{"compound": "CoRu2Si6", "space_group": "Immm", "method": "PET-OMat-S (machine-learned potential)", "shear modulus (VRH average) [GPa]": 59.65, "isotropic Young's modulus in the Voigt–Reuss–Hill (VRH) scheme [GPa]": 159.9, "ω_max(Γ) of the simulation cell [1/cm]": 426.1}
{"compound": "Zr2GeSiO8", "space_group": "I-4", "system": "Bi substituting for Zr (site 1 of 2), 1 in 4", "method": "DFT (r2SCAN)", "remark": "doubtful: it includes the strain energy of another functional's geometry", "substitution energy [eV]": 8.89}
{"compound": "ZrSnS4", "space_group": "P2/m, No. 10", "system": "2D slab, 1 layer", "method": "optB88-vdW", "E_vac − E_CBM [eV]": 6.40}
{"compound": "zircon-type ScPO4", "space_group": "I41/amd", "system": "As substituting for P, 1 in 6", "method": "DFT (r2SCAN)", "calculated maximum bandgap in the neighbourhood of the Fermi energy [eV]": 4.675, "calculated occupied-unoccupied gap [eV]": 4.675, "experiment": "undoped ScPO4 (I41/amd): optical gap 7.5 eV (powder, exciton peak in VUV luminescence excitation spectrum)"}
{"compound": "Sc4YN5", "space_group": "C2/m, No. 12", "system": "neutral missing Sc atom (site 2 of 2), 50-atom cell", "method": "DFT (r2SCAN)", "remark": "doubtful", "cell spin magnetic moment [Bohr magnetons]": 1}
{"compound": "SnSi5GeC5", "space_group": "Pm, No. 6", "method": "DFT-PBE", "electronic DOS in a window of about ±0.4 eV centered on the Fermi energy [states/eV per atom]": 0.081, "mixing energy relative to SnSi5Ge6 and SnSi5C6 in the Pm structure [meV per atom]": 243.3}
{"compound": "HfVNiSi2", "space_group": "I-4m2, No. 119", "method": "DFT-PBEsol", "mean atomic volume [Å^3/atom]": 14.3}
{"compound": "WTi3N4", "space_group": "P-3m1, No. 164", "system": "neutral missing Ti atom (site 2 of 2), 32-atom cell", "method": "DFT-PBEsol", "electronic DOS in a window of about ±0.4 eV centered on the Fermi energy [states/eV per atom]": 0.409}
{"compound": "ordered ZnTe0.5Se0.25S0.25", "space_group": "P-42m, No. 111", "method": "SCAN", "ΔHf [eV per atom]": -0.64}
{"compound": "In5AlP6", "space_group": "Pm, No. 6", "system": "S-for-P substitution (site 3 of 6), 1 in 12", "method": "DFT-PBE", "substitution energy [eV]": 0.10}
{"compound": "TaWTeS3", "system": "sheet", "method": "LDA+SOC", "electronic DOS in a window of about ±0.4 eV centered on the Fermi energy [states/eV per atom]": 0.466}
{"compound": "wurtzite MgTe", "space_group": "P63mc", "method": "PBE0@PBE", "calculated band gap [eV]": 3.93, "experiment": "band gap 3.49 eV (β, wurtzite, direct)"}
{"compound": "AlB3N4", "space_group": "Cm, No. 8", "method": "DFT-PBE", "calculated maximum bandgap in the neighbourhood of the Fermi energy [eV]": 4.695, "calculated occupied-unoccupied gap [eV]": 4.695}
{"compound": "yttrium tantalate (YTaO4)", "space_group": "P2/c, No. 13", "system": "(010) slab, 5.4 Å film", "method": "DFT-PBEsol", "VBM depth below vacuum [eV]": 7.49}
{"compound": "InGaAl4N6", "space_group": "Cm", "method": "PET-OMAD-S+D3(BJ) (machine-learned potential)", "ΔHf [eV per atom]": -1.12}
{"compound": "Ti2CN", "space_group": "Pmmn, No. 59", "method": "DFT-PBE", "electronic DOS in a window of about ±0.4 eV centered on the Fermi energy [states/eV per atom]": 0.295}